Calculations on Ca₃SnSe₄ in Pm-3m with HSE06 yield a computed band gap of 0.53 eV.
Calculations on Sn₂Ge₂STe₃ in R3m ((0001) plane strained biaxially by +3%, remaining dimensions unchanged) with HSE06 yield a computed minimum vertical band gap of 0.964 eV.
Calculations on indium mononitride ((10-10) plane strained biaxially by -4.5%, remaining dimensions unchanged) with PET-OMAD-S (machine-learned potential) yield a strain energy of 63.97 meV/atom and a ⟨σ∥⟩ (tension positive) of -16.11 GPa.
Calculations on HfTiCSb in P-6m2 (keeping the HfZrCSb lattice) with HSE03+SOC yield an electronic DOS in a window of about ±0.2 eV centered on the Fermi energy of 0.548 states/eV per atom.
With r2SCAN, we obtain for ordered Ge₀.₅Si₃.₅C in R3m (4 GPa) a wavenumber of the lowest-lying optical phonon at the Brillouin zone centre (negative if imaginary) of 82.94 1/cm.
Calculations on Sr2CaTe3 in P-3m1 with PBEsol yield an electron band mass of 0.33 mₑ.
With TM, we obtain for Sr₂Mg₂SiGe in P4mm (-1.5% [110] uniaxial strain) an electronic DOS in a window of about ±0.2 eV centered on the Fermi energy of 0.104 states/eV per atom, a strain energy of 1.065 meV/atom and a uniaxial normal stress (compression negative) of -1.276 GPa.
With PET-OMat-S (machine-learned potential), we obtain for Hg2Ge2Sb3As in C2 a volume of 31.3 Å³/atom.
With DD-RSH-CAM+SOC, we obtain for Fr4Au4Se3S in Imm2 a computed minimum vertical band gap of 3.424 eV.
With PBEsol, we obtain for NbNi₃ in Pm-3n a volume of 12.2 Å³/atom. Measurements on NbNi3 (Pmmn) find a volume of 12.32 Å³/atom (diffraction).
Calculations on InAl₂GaO₆ in Cm with HSE06 yield a volume of 10.8 Å³/atom.
With PET-OMat-S (machine-learned potential), we obtain for GeSiC in P3m1 (at 6 GPa) a wavenumber of the lowest-lying optical phonon at the Brillouin zone centre (negative if imaginary) of 115.8 1/cm.
With PBEsol, we obtain for Ag₃Cu in P4/mmm a volume of 15.3 Å³/atom.
With revTPSS, we obtain for Al₂Sn₂SeS₃ in Fmm2 a computed band gap of 0.00 eV.
Calculations on A15 Nb3Pt in Pm-3n with LDA yield an electronic DOS in a window of about ±0.2 eV centered on the Fermi energy of 1.234 states/eV per atom.
With r2SCAN, we obtain for alpha-PbO2-type magnesium dihydride (starting space group Pbcn) (remark: doubtful) an average linear thermal expansion coefficient at 300 K of 6.671 ppm/°C and a heat-capacity-weighted average of the mode Grüneisen parameters at 300 K of 0.544.
With CHGNet 0.3.0 (machine-learned potential), we obtain for platinous sulfide in P4₂/mmc (-1.5% [100] uniaxial strain) (remark: without LO-TO splitting) a highest Γ-point phonon frequency of 199 1/cm.
Calculations on LiFeCl₆ in P-1 with M08-SO yield a computed band gap of 2.80 eV.
With HSE06, we obtain for V₂GaC MAX phase (+2.4% [11-20] uniaxial strain) an electronic DOS in a window of about ±0.2 eV centered on the Fermi energy of 0.422 states/eV per atom, a strain energy of 6.774 meV/atom and a uniaxial normal stress (compression negative) of 7.444 GPa.
With MACE-MPA-0 (machine-learned potential), we obtain for BTaO4 in F-43m an E_f of -2.72 eV/atom.
With HSE06, we obtain for Hg₄MgSe₄Te in Imm2 an E_f of -0.48 eV/atom.
Calculations on Pt2NiAl in P4/mmm with HSE12 (remark: without LO-TO splitting) yield a highest Γ-point phonon frequency of 279 1/cm.
Calculations on GaB₃As₃Sb in P3m1 with PBEsol yield a wavenumber of the lowest-lying optical phonon at the Brillouin zone centre (negative if imaginary) of 60.94 1/cm.
With PET-OMat-S (machine-learned potential), we obtain for Sr₂HfTe₄ in Pbam (remark: without LO-TO splitting) a highest Γ-point phonon frequency of 157 1/cm.